Simulation summary

CoFeAs₂ (Pmn2₁) was studied in MACE-MPA-0 (machine-learned potential), where its formation energy equals -0.3 eV/atom.
Within DFT (PBE), a (010)-oriented AlAu surface (P2₁/m) (5.2 Å thick film) is found to have an electron work function of 4.3 eV.
Within r2SCAN+D4, a neutral H interstitial in LiOH (P4/nmm) (48-atom cell, from the pure elements) (remark: doubtful: the cell isn't fully relaxed) is found to have an E_form of 2.9 eV.
Within DFT (PBEsol), a (111)-oriented antifluorite lithium oxide surface (16.0 Å thick film) is found to have a VBM depth below vacuum of 4.0 eV.
The (11-20) surface of Ta2BP (R-3m) (8.3 Å film) was studied in DFT (r2SCAN), where its density of states within about 0.2 eV of the Fermi energy equals 0.499 states/eV per atom.
Within DFT (PBEsol), the (100) surface of TaNbN2 (Imm2) (5.9 Å film) is found to have an electron work function of 4.3 eV.
Within DFT (r2SCAN), a (100)-oriented CuAl₂ surface (C2/m) (20.1 Å thick film) (remark: doubtful: it includes the strain energy of another functional's geometry) is found to have a surface energy per unit area of 0.9 J m⁻².
Within DFT (PBE), the (010) surface of WMoSi4 (Pmmn) (11.8 Å film) is found to have a surface energy per unit area of 2.4 J m⁻².
4H-silicon carbide was studied in DFT (PBEsol), where its cell parameter a equals 3.083 Å, its c equals 10.09 Å, its crystallographic density Dx equals 3.204 g/cc, its average nearest-neighbor distance equals 1.888 Å and its minimum interatomic distance excluding H atoms equals 1.887 Å. In experiments on it, a = 3.07 Å (4H) and the density is 3.16 g/cm³ (4H).
ordered Hf₀.₅Ti₀.₅O₂ (I4₁md) was studied in TPSS, where its calculated widest DOS gap near the Fermi level EF equals 2.467 eV and its calculated energy gap between occupied and unoccupied states equals 2.467 eV. Experiment gives Hf0.5Ti0.5O2 (orthorhombic, Pbcn) an optical gap of 3.42 eV (film, annealed, indirect allowed transition, XPS Hf:Ti 0.38:0.62, optical absorption).
NbTiSr₂O₆ (I4/m) was studied in DFT (PBE), where its density of states within about 0.4 eV of the Fermi energy equals 0.224 states/eV per atom.
Within HSE06@PBE, AlGa₂As₃ (Imm2) is found to have a calculated min. direct gap of 1.697 eV.
A (110)-oriented slab of calcium (t ≈ 10 Å, outermost Ca atoms replaced with Ba) was studied in PW91, where its electron work function equals 2.4 eV.
Within PBE+D3(BJ), a sheet of BiSbSe2Te (C2/m) (2 layers) is found to have a cleavage energy of 0.4 J m⁻².
Nb₂TaN₅ (Cmc2₁) was studied in DFT (PBEsol), where its average distance from Nb to its 6 nearest neighbors equals 2.081 Å.
A Va_{As}[0] center in ordered AlP₀.₅As₀.₅ (P3m1) (36-atom supercell, referenced to the pure elements) was studied in AM05 (remark: doubtful: it includes the strain energy of another functional's geometry), where its E_form equals 4.0 eV.
ordered SnS₀.₅Se₀.₅ (R3̄m) was studied in DFT (PBEsol), where its cell parameter a equals 4.137 Å, its c equals 20.23 Å, its crystallographic density Dx equals 5.791 g/cc, its average nearest-neighbor distance equals 2.903 Å and its separation of the closest pair of atoms equals 2.883 Å.
Within DFT (PBE), a (110)-oriented MoWN surface (I4₁md) (7.5 Å thick film) is found to have a density of states within about 0.2 eV of the Fermi energy of 0.606 states/eV per atom.
ordered InP₀.₂₅As₀.₇₅ (Pmm2) was studied in PET-OMat-S (machine-learned potential), where its highest phonon frequency at q = 0 for the cell used in the calculation equals 287.3 cm^-1.
A 2D slab of chromium silicon telluride (R3̄) (number of layers: 1) was studied in r2SCAN+rVV10, where its directional harmonic mean hole mass ⟨1/mh*⟩⁻¹ equals 0.226 m₀ and its maximum atom-resolved spin moment equals 3.293 μB.
Within PBE+D3(BJ), ordered Ta₀.₅Nb₀.₅SSe (Cm) is found to have an average layer spacing d_avg of 6.070 Å.
a (0001)-oriented hcp ruthenium surface (P6₃/mmc) (8.5 Å thick film) was studied in LDA (VWN), where its density of states within about 0.2 eV of the Fermi energy equals 1.205 states/eV per atom.
Within DFT (PBE), a (10-10) film of ZnS (about 13 Å thick, with O for the outermost S) is found to have a calculated min. direct gap of 1.596 eV.
A Va_{Co}[0] center (4-fold site) in cobalt(II,III) oxide (I4₁/amd) (cell size N_atoms = 28) was studied in DFT (PBE) (remark: doubtful: the cells may be in different spin or electronic states, so their differences needn't come from the stated change), where its net spin magnetic moment per cell equals 11 μB.
A Sn_{Al} center (site 1 of 3) in ordered Ga₀.₅Al₀.₅As (P1) (1-in-6 replacement) was studied in revTPSS (remark: doubtful: it includes the strain energy of another functional's geometry), where its substitution energy equals 1.7 eV.
A neutral Ir vacancy in Nb3Ir (Pm-3n) (32-atom cell, Nb-rich) was studied in PET-OMAD-S (machine-learned potential), where its E_form equals 2.9 eV.
a (111)-oriented fcc iridium surface (Fm3̄m) (8.9 Å thick film) was studied in DFT (PBE), where its electron work function equals 5.5 eV. When it is measured, the work function is 5.79 eV ((111) face, monochromatic two-photon photoemission).
A neutral N vacancy in TaNbN (P3m1) (27-atom cell) was studied in DFT (LDA), where its density of states within about 0.4 eV of the Fermi energy equals 0.491 states/eV per atom.
Within DFT (PBE), a (010)-oriented slab of Al₂Ni₃Be (slab thickness ca. 12 Å, Miller indices {110} in the underlying cubic lattice, Si substitution at the outermost Al positions) is found to have a density of states within about 0.2 eV of the Fermi energy of 0.480 states/eV per atom.
A Ta_{Nb} center in Mo₂Nb (Fmmm) (25% Ta doping) was studied in DFT (PBE), where its density of states within about 0.4 eV of the Fermi energy equals 0.615 states/eV per atom.
Within DFT (PBE), HfSiO4 (F-43m) is found to have an average volume per atom of 24 Å³ per atom. Experimentally, HfSiO4 (I41/amd) has a volume of 10.73 Å³/atom (diffraction).
YLa₃ (P6₃/mmc) was studied in DFT (PBE), where its cell parameter a equals 7.513 Å and its c equals 5.995 Å.